Calculated properties

| formula | space group | case | functional | remark | result | experimental value |
|---|---|---|---|---|---|---|
| orthorhombic ScNaF$_{4}$ | Cmmm | at 1 GPa | PET-OMat-S (machine-learned potential) | - | volume 14.1 Å³ per atom | ScNaF4 (P31) at ambient pressure: volume 12.50 Å³/atom (293 K, diffraction) |
| LiHg3Ga3Bi | P4mm | on the lattice of LiTl3Ga3Bi | WC | - | density of states within about 0.2 eV of the Fermi level 0.403 states/eV per atom | - |
| zinc-blende GaN | F-43m | at 6 GPa | PBEsol | - | lattice constant a 4.452 Å; density 6.302 g/cm³; mean distance to the nearest neighbour 1.928 Å; shortest distance from Ga to its first shell of neighbours 1.928 Å; longest distance from Ga to its first shell of neighbours 1.928 Å; change in volume -2.934 % | GaN (cubic, F-43m) at ambient pressure: a = 4.51 Å; GaN (zincblende, F-43m) at ambient pressure: density 6.095 g/cm³ |
| tetragonal BaNi$_{2}$GeSn | I4mm | - | r2SCAN | - | density of states within about 0.2 eV of the Fermi level 0.615 states/eV per atom | - |
| 2H-GaP | - | - | PBE | - | electron effective mass 0.18 electron masses | GaP (zincblende, F-43m): electron mass 0.34 m_e |
| L12 Fe3Pt | Pm-3m | - | PBE | - | largest spin moment on one atom 2.769 μB | ordered moment 2.7 μB (ordered fcc, for Fe) |
| monoclinic IrTaO$_{4}$ | P2$_{1}$/c | - | MACE-MPA-0 (machine-learned potential) | without LO-TO splitting | highest zone-center phonon 678 cm⁻¹ | - |
| orthorhombic Nb$_{2}$AlLiO$_{6}$ | Pmm2 | at 2 GPa | r2SCAN | - | calculated band gap 0.00 eV | - |
| Mg3SSeTe | P3m1, no. 156 | - | r2SCAN | - | hole mass (harmonic mean over directions) 0.543 m_e | - |
| orthorhombic Pb$_{7}$C | Amm2 | - | PW91 | - | density of states within about 0.2 eV of the Fermi level 0.441 states/eV per atom | - |
| orthorhombic Bi$_{2}$CaO$_{4}$ | Imma | - | PBE | - | density 7.095 g/cm³; mean distance to the nearest neighbour 2.311 Å; lattice constant a 6.947 Å; lattice constant b 7.109 Å; lattice constant c 9.896 Å; shortest distance from Bi to another atom 2.255 Å | - |
| GeS | - | sheet, +2.4% biaxial strain in its plane | PBE0@PBE | - | calculated band gap 3.25 eV | - |
| monoclinic TaSi$_{3}$C$_{2}$Ge$_{2}$ | Cm | - | GFN1-xTB (tight binding) | doubtful: it relaxed to a cell whose proportions differ from the given one's by over 8%; without LO-TO splitting | highest zone-center phonon 838 cm⁻¹ | - |
| KTaO3 | Pm-3m | - | PBE | - | volume 13.0 Å³ per atom | volume 12.69 Å³/atom (298 K, diffraction) |
| monoclinic Mo$_{2}$WN$_{3}$ | C2/m | - | PET-MAD-S 1.6 (machine-learned potential) | without LO-TO splitting | highest zone-center phonon 604 cm⁻¹ | - |
| orthorhombic KO$_{3}$Cl | Pnma | +4.5% shear strain between [001] and [100] | LDA | - | energy relative to the unstrained cell 0.809 meV/atom; shear stress 0.378 GPa | - |
| tetragonal TlZnScC$_{2}$ | P-4m2 | - | r2SCAN | doubtful: it includes the strain energy of another functional's geometry | formation energy 0.62 eV per atom | - |
| rhombohedral ZnGdPO | R-3m | - | MS2 | - | largest spin moment on one atom 6.819 μB | - |
| monoclinic MgBaF$_{2}$Br$_{2}$ | Cm | - | PBE | - | electron effective mass 0.48 electron masses | - |
| 3C-SiC | F-43m | -3% biaxial strain in the (001) plane | MACE-MPA-0+D3(BJ) (machine-learned potential) | - | volume 10.0 Å³ per atom | unstrained SiC (F-43m): volume 10.35 Å³/atom (diffraction) |
| HfMoSi | Pnma | +1.5% biaxial strain in the (001) plane | SevenNet-l3i5 (machine-learned potential) | - | energy relative to the unstrained cell 4.919 meV/atom; mean in-plane stress, positive in tension 3.033 GPa | - |
| Heusler InCo$_{2}$Fe | - | +2% uniaxial strain along [111] | PET-OMat-S (machine-learned potential) | - | volume 13.4 Å³ per atom | unstrained InCo2Fe (Fm-3m): volume 11.67 Å³/atom (diffraction) |
| Au9HgSn2 | C2 | +2% biaxial strain in the (001) plane | r2SCAN | doubtful | energy relative to the unstrained cell 3.184 meV/atom | - |
| tetragonal AlKTe$_{2}$ | I4/mcm | - | BLYP+D3 | - | volume 33.7 Å³ per atom | - |